DFT results

Task: estimate the PBEsol result for ordered Sc0.5In0.25Al0.25N (Pm) (+0.5% (010) biaxial strain).
Answer: energy relative to the unstrained cell 0.356 meV/atom and mean in-plane stress, positive in tension 1.004 GPa

Task: estimate the PBEsol result for zirconia (Pbca).
Answer: lowest optical phonon at the zone centre (negative if imaginary) 96.14 cm⁻¹, mean electronic relative permittivity 4.842 and long-wavelength refractive index (mean over directions) 2.200
Measurements on ZrO2 (cubic, Fm-3m) find a refractive index of 2.15 (probably yttria-stabilised). Measurements on ZrO2 (phase not stated) find an electronic permittivity of 4.8 (refractive index squared).

Q: What does HSE06 give for YRu2Ga2C (P4/mmm)?
A: The formation energy is -0.54 eV/atom.

Q: What does r²SCAN give for SnTiBa2S6 (R-3)?
A: The electron effective mass is 1.41 m_e.

Task: estimate the PBEsol result for ordered VSi0.25Ge0.75 (R3).
Answer: bulk modulus 176 GPa

Task: estimate the r²SCAN result for ScTlF6 (R-3) (+3.6% axial strain in the [0001] direction) (remark: doubtful: two programs disagree under PBEsol).
Answer: lowest optical phonon at the zone centre (negative if imaginary) 99.59 cm⁻¹ and birefringence (extraordinary less ordinary index) 0.054

Task: estimate the HSE06 result for TiNi (Pnma).
Answer: formation energy -0.38 eV/atom
In the lab, TiNi (phase not stated) shows a formation enthalpy of -67 kJ/mol (298 K).

Task: estimate the PBEsol result for Mo4TiNb3 (P4/mmm).
Answer: volume 16.1 Å³/atom

Q: What does r²SCAN give for WMoRh2 (Pmm2)?
A: The density of states within about 0.2 eV of the Fermi level is 0.732 states/eV per atom, the Drude plasma energy (mean over directions) is 6.704 eV and the resistivity times mean free path, ρλ (mean over directions) is 6.827 10⁻¹⁶ Ω m².

Task: estimate the HSE06 result for NiMoTi2 (Fm-3m).
Answer: calculated band gap 0.00 eV

Q: What does r²SCAN give for CoGa2 (P4/mmm)?
A: The density is 7.514 g/cm³, the mean distance to the nearest neighbour is 2.429 Å, the lattice constant a is 4.087 Å, the lattice constant c is 2.624 Å and the mean distance from the Ga site to its 15 nearest neighbours is 3.070 Å.

Task: estimate the r²SCAN+rVV10 result for Sn2HfGeO8 (Pmmm).
Answer: formation energy -2.34 eV/atom

Task: estimate the rev-vdW-DF2 result for AgIrCu2 (Pmmm).
Answer: volume 13.9 Å³/atom

Q: What does r²SCAN give for strontium molybdate (Cmcm)?
A: The calculated band gap is 4.33 eV.

Q: What does PBEsol on HSE06 bands with spin–orbit coupling give for Al2PBi (I-42d) (-3% axial strain in the [001] direction) (remark: doubtful)?
A: The electron mobility at 300 K (mean over directions) is 526.0 cm²/(V s), the electron mobility at 300 K (along the stress) is 172.3 cm²/(V s), the electron mobility at 300 K (across the stress, on average) is 702.9 cm²/(V s), the hole mobility at 300 K (mean over directions) is 628.2 cm²/(V s) and the hole mobility at 300 K (across the stress, on average) is 430.8 cm²/(V s).

Task: estimate the PBEsol result for ordered CuIn0.5Al0.5TeSe (P1).
Answer: electron effective mass 0.05 m_e

Q: What does PBEsol give for BiCuSrTe3 (P2_1/m)?
A: The electron effective mass is 0.20 m_e.

Task: estimate the SevenNet-l3i5 (machine-learned potential) result for AlGa2PAs2 (I-4m2).
Answer: volume 22.6 Å³/atom

Q: What does r²SCAN+D3(BJ)-ATM give for fluorite-type lutetium dihydride (Fm-3m)?
A: The density of states within about 0.4 eV of the Fermi level is 0.179 states/eV per atom, the Drude plasma energy (mean over directions) is 5.293 eV and the resistivity times mean free path, ρλ (mean over directions) is 13.83 10⁻¹⁶ Ω m².

Task: estimate the PET-OMat-S (machine-learned potential) result for ordered Hg0.25Cd0.75Se0.25Te0.75 (P3m1) (remark: without LO-TO splitting).
Answer: highest zone-center phonon 170 cm-1

Q: What does r²SCAN give for ZnPb3SeTe3 (Amm2)?
A: The lowest optical phonon at the zone centre (negative if imaginary) is 18.84 cm⁻¹.

Q: What does r²SCAN+D3(BJ) give for ZnSr2O3 (Pnma)?
A: The hole mass (harmonic mean over directions) is 1.249 m_e.

Q: What does DSH give for ScAcK2Se4 (P2/m) (lattice parameters set to K2AcYSe4 values)?
A: The calculated band gap is 3.56 eV.

Task: estimate the HSE06 result for antiperovskite SnBa3O.
Answer: lowest optical phonon at the zone centre (negative if imaginary) 47.47 cm⁻¹

Task: estimate the PBEsol result for ZrHf5O6 (P-6) (applied [1-100]–[0001] shear of +4.5%) (remark: without LO-TO splitting).
Answer: highest zone-center phonon 562 cm-1

Task: estimate the TASK result for PtPdSr2Ge6 (Amm2).
Answer: density of states within about 0.2 eV of the Fermi level 0.311 states/eV per atom

Q: What does PET-OMAD-S (machine-learned potential) give for ordered CdSe0.25Te0.75 (Pm) (-1% (001) biaxial strain)?
A: The lowest optical phonon at the zone centre (negative if imaginary) is 24.24 cm⁻¹.

Q: What does r²SCAN give for ordered Mg0.5Cd0.5CoO2 (R3m) (remark: not the ground state)?
A: The magnetic moment is 0.75 μB/atom.

Q: What does PET-OMAD-S (machine-learned potential) give for GeSi2C3 (P3m1)?
A: The volume is 10.9 Å³/atom.

Task: estimate the LAK result for wurtzite gallium nitride (+1.2% axial strain in the [1-100] direction).
Answer: calculated smallest direct gap 2.638 eV
Experimentally, unstrained GaN (wurtzite, P63mc) has a band gap of 3.4 eV (optical).

Task: estimate the PBEsol result for Rb4HI3 (Cmmm).
Answer: mean electronic relative permittivity 2.890 and long-wavelength refractive index (mean over directions) 1.700

Q: What does PET-OMat-S (machine-learned potential) give for HfTi3 (Cmcm)?
A: The volume is 18.7 Å³/atom.